First-principles data

r²SCAN run on Rb3K4Mg8Ga8(NO)F48·H2O (P1) finished: bulk modulus B = 51 GPa
r2SCAN+U run on Cu2ZnO4 (I41/amd, tetragonal) finished: bulk modulus B = 99 GPa
r²SCAN run on Co2CrGa (Fm-3m, cubic) finished: bulk modulus B = 217 GPa
r²SCAN run on ZrTi2Fe2Rh3Sn3 (Imm2) finished: bulk modulus B = 152 GPa
r²SCAN run on Mg3Fe2H14 (P-4, tetragonal) finished: bulk modulus B = 54 GPa
r²SCAN run on Sc2Zr2Ta7C9 (R-3m, rhombohedral) finished: bulk modulus B = 253 GPa
r²SCAN run on NaSc5Ti2VN9 (P3m1, trigonal) finished: bulk modulus B = 194 GPa
r²SCAN run on Hf2Mn4AuGa2C3 (Cmcm) finished: bulk modulus B = 108 GPa
r2SCAN+U run on LiNbO3-type manganese metastannate finished: bulk modulus B = 180 GPa [lab value: MnSnO3 (perovskite, Pnma): bulk modulus 196 GPa (powder, isothermal, high-pressure phase, extrapolated to zero pressure, K' assumed 4, diamond anvil cell XRD)]
r2SCAN+U run on Mn5SiO12 (C2/m) finished: bulk modulus B = 258 GPa
r²SCAN run on Co2N (Pnnm) finished: bulk modulus B = 197 GPa
r²SCAN run on La21Fe8C12Sb7 (Fm-3m) finished: bulk modulus B = 64 GPa
r²SCAN run on FeCoPt2 (P4/mmm, tetragonal) finished: bulk modulus B = 224 GPa
r2SCAN+U run on Li2FeO3 (C2/c, monoclinic) finished: bulk modulus B = 123 GPa
r²SCAN run on strontium zirconate (SrZrO3) (R-3, rhombohedral) finished: bulk modulus B = 125 GPa [lab value: SrZrO3 (Pnma): bulk modulus 157 GPa (powder, quoted from McKnight et al. and Knight and Bull)]
r²SCAN run on Th2CoC2 (I4/mmm, tetragonal) finished: bulk modulus B = 137 GPa
r²SCAN run on WReFeB6 (Pnma, orthorhombic) finished: bulk modulus B = 274 GPa
r²SCAN run on Ba2CuNbO6 (I41/amd, tetragonal) finished: bulk modulus B = 150 GPa
r2SCAN+rVV10 run on Y2Rh3AuHg2 (Pmmm, orthorhombic) finished: bulk modulus B = 138 GPa
r²SCAN run on LiTiVC14S4 (P1, triclinic) finished: bulk modulus B = 90 GPa
r²SCAN run on Sr7Sc6ZrO18 (R-3) finished: bulk modulus B = 122 GPa
r²SCAN run on NaMn2P2 (I4/mmm) finished: bulk modulus B = 35 GPa
r2SCAN+U run on O'3-sodium nickel oxide finished: bulk modulus B = 126 GPa [lab value: bulk modulus 119.6 GPa (monoclinic Jahn-Teller distorted layered, 290 K, high-pressure neutron powder diffraction)]
r²SCAN run on Ta2W3Mo2 (R-3m, rhombohedral) finished: bulk modulus B = 274 GPa